Ta9Ni2S6 (P-62m): calculated and measured properties

### Lattice constant c
| source | value | notes |
|---|---|---|
| r²SCAN | 3.386 Å | calculated |
| expt. | 3.37 Å | - |
| expt. | 3.37 Å | experimental cell quoted from Harbrecht and Franzen |

### Lattice constant a
| source | value | notes |
|---|---|---|
| r²SCAN | 10.14 Å | calculated |
| expt. | 10.134 Å | - |